Within HSE06, RhFeSrO₆ (space group P312, trigonal) is found to have a theoretical lowest direct bandgap of 1.55 eV.
Within HSE06, orthorhombic TiY₂O₅ is found to have a theoretical lowest direct bandgap of 5.32 eV and a theoretical SOC-corrected band gap of 5.19 eV.
CsBiSnS3 (space group P21/m) was studied in r²SCAN+rVV10, where its theoretical lowest direct bandgap equals 1.36 eV and its theoretical SOC-corrected band gap equals 0.80 eV.
Within HSE06, Zn₂BiNaF₈ (space group Cmmm, orthorhombic) is found to have a theoretical lowest direct bandgap of 6.17 eV, a theoretical SOC-corrected band gap of 5.13 eV and a theoretical min. direct gap (incl. SOC) of 5.31 eV.
InPuBr5 (space group P-1) was studied in HSE06, where its theoretical lowest direct bandgap equals 0.43 eV.
Within GW (G₀W₀@r²SCAN), farringtonite (Mg₃P₂O₈) is found to have a theoretical lowest direct bandgap of 8.98 eV, a QP weight at the VBM of 0.82 and a quasiparticle residue at the bottom of the conduction band of 0.88.
Sr3Mg2Cu2Sb4 (space group P-3m1) was studied in r²SCAN+rVV10, where its theoretical lowest direct bandgap equals 1.12 eV and its theoretical SOC-corrected band gap equals 0.33 eV.
CuLiNa₂O₂ (space group P4₂/mnm, tetragonal) was studied in r2SCAN, where its theoretical lowest direct bandgap equals 2.56 eV.
Within HSE06, cryolite-type MnNa₃F₆ is found to have a theoretical lowest direct bandgap of 3.63 eV.
Mn₃Ca₂O₈ (space group C2/m, monoclinic) was studied in HSE06, where its theoretical lowest direct bandgap equals 3.45 eV.
Within GW (G₀W₀@r²SCAN), rhombohedral perovskite AlLaO₃ is found to have a theoretical lowest direct bandgap of 6.16 eV, a QP weight at the VBM of 0.78, a quasiparticle residue at the bottom of the conduction band of 0.83, a theoretical SOC-corrected band gap of 6.05 eV and a theoretical min. direct gap (incl. SOC) of 6.12 eV. In experiments on it, the band gap is 5.6 eV (single crystal, optical measurement) and the band gap is 5.6 eV (perovskite).
Within HSE06, GaLiBr₃ (space group P2₁/m, monoclinic) is found to have a theoretical lowest direct bandgap of 4.22 eV and a theoretical SOC-corrected band gap of 4.17 eV.
Within r²SCAN+rVV10, ThLiKTe₃ (space group P2₁/m, monoclinic) is found to have a theoretical lowest direct bandgap of 1.80 eV and a theoretical SOC-corrected band gap of 1.58 eV.
LaCaSbTe (space group R3m, rhombohedral) was studied in HSE06, where its theoretical lowest direct bandgap equals 1.53 eV, its theoretical SOC-corrected band gap equals 0.58 eV and its theoretical min. direct gap (incl. SOC) equals 1.40 eV.
SrZnNi(PO4)2 (space group P-1) was studied in r²SCAN+U, where its theoretical lowest direct bandgap equals 4.17 eV.
PtK₂F₈ (space group C2/m, monoclinic) was studied in HSE06, where its theoretical lowest direct bandgap equals 1.66 eV.